{"compound": "rhombohedral KInO₂", "space_group": "R-3m, No. 166", "system": "(10-14) facet", "method": "r2SCAN", "ionization potential [eV]": 4.50}
{"compound": "tetragonal Hf₄Ta₄GeSi₈As₃SeS₃", "space_group": "P4mm, No. 99", "method": "r2SCAN", "B_0 [GPa]": 145}
{"compound": "hexagonal ScNiAs", "space_group": "P-62m, No. 189", "method": "r2SCAN", "V/N [Å3/atom]": 15.2}
{"compound": "rhombohedral K₂Y₃BO₄N₂", "space_group": "R-3m, No. 166", "method": "an estimate of Ce³⁺'s light (PBEsol ΔSCF and a learned potential's force constants)", "predicted Stokes shift ΔS of the Ce³⁺ activator [eV]": 0.21, "estimated bandwidth of each component of the Ce³⁺ emission doublet at 300 K [meV]": 205}
{"compound": "rhombohedral La₂FeAlO₆", "space_group": "R-3, No. 148", "method": "HSE06", "calculated band gap [eV]": 3.73}
{"compound": "cubic Y₃BiO₆", "space_group": "Ia-3, No. 206", "method": "r2SCAN", "ρ_calc [g/cm3]": 6.14, "cohesive energy [eV/atom]": 6.36}
{"compound": "trigonal SrBe₂P₂", "space_group": "P-3m1, No. 164", "method": "HSE06", "calculated band gap [eV]": 1.23}
{"compound": "triclinic Ti₂Cr₇FeAs₆S₂", "space_group": "P-1, No. 2", "method": "PBEsol", "ρ_calc [g/cm3]": 6.80, "ΔE vs. competing phases [meV per atom]": 102, "N(E_F) [per eV per atom]": 0.42}
{"compound": "Ni2In3", "space_group": "P-3m1", "method": "r2SCAN", "ρ_calc [g/cm3]": 8.72, "ΔE vs. competing phases [meV per atom]": -19, "cohesive energy [eV/atom]": 3.51, "N(E_F) [per eV per atom]": 0.31}
{"compound": "orthorhombic NaCa₂Nd₅Al₄O₁₆", "space_group": "Pmm2, No. 25", "method": "GW (G₀W₀@r2SCAN)", "remark": "4f levels left out", "calculated band gap [eV]": 4.94}
{"compound": "tetragonal MgNiO₂", "space_group": "P4/mmm, No. 123", "method": "HSE06", "formation energy per atom [eV/atom]": -2.15}
{"compound": "tetragonal Co₂GeO₆", "space_group": "P4₂/mnm, No. 136", "method": "r2SCAN", "energy of the lowest non-ferromagnetic order relative to the ferromagnetic state [meV per magnetic atom]": 10}
{"compound": "tetragonal Ba₂CuScO₃Te", "space_group": "P4/nmm, No. 129", "method": "HSE06+D3", "total magnetic moment per atom [μB per atom]": 0.00}
{"compound": "cubic BaLa₃Al₄O₁₂", "space_group": "Im-3m, No. 229", "system": "neutral oxygen vacancy, μ_O at the O-rich limit", "method": "r2SCAN", "E_f [eV]": 0.30}
{"compound": "monoclinic NiHf₁₁O₂₄", "space_group": "P2, No. 3", "method": "r2SCAN", "shear modulus [GPa]": 80, "modulus of elasticity in tension [GPa]": 208}
{"compound": "triclinic ScPaHf₂₃Si₇O₆₄", "space_group": "P1, No. 1", "method": "HSE06", "calculated band gap [eV]": 4.85}
{"compound": "rhombohedral CaCu₃Pt₃O₈", "space_group": "R3, No. 146", "method": "r2SCAN", "ρ_calc [g/cm3]": 9.07, "ΔE vs. competing phases [meV per atom]": 72, "cohesive energy [eV/atom]": 4.56, "N(E_F) [per eV per atom]": 0.31}
{"compound": "monoclinic Cu₂CdGeSe₂S₂", "space_group": "C2, No. 5", "method": "DD-r2SCANH with spin-orbit coupling", "energy by which the lowest direct gap exceeds the band gap with the DD-r2SCANH functional [eV]": 0.00}
{"compound": "orthorhombic Ba₂Y₃Ge₄", "space_group": "Pnma, No. 62", "method": "r2SCAN", "total magnetic moment per atom [μB per atom]": 0.09}
{"compound": "hexagonal ordered CaSe₀.₅S₀.₅", "space_group": "P-6m2, No. 187", "method": "r2SCAN", "total magnetic moment per atom [μB per atom]": 0.00}
{"compound": "Ca3Cd2Ga9", "space_group": "Immm", "method": "r2SCAN", "total magnetic moment per atom [μB per atom]": 0.00}
{"compound": "monoclinic La₅Al₃Ti₃O₁₈", "space_group": "C2/m, No. 12", "method": "HSE06", "calculated band gap [eV]": 4.69}
{"compound": "orthorhombic PtSn₂Se₂", "space_group": "Pca2₁, No. 29", "system": "(010) facet", "method": "r2SCAN+rVV10", "ionization potential [eV]": 4.78}
{"compound": "LaCo2Al9", "space_group": "P6/mmm", "system": "(10-11) surface, no spin", "method": "r2SCAN", "surface energy σ [J m-2]": 1.41}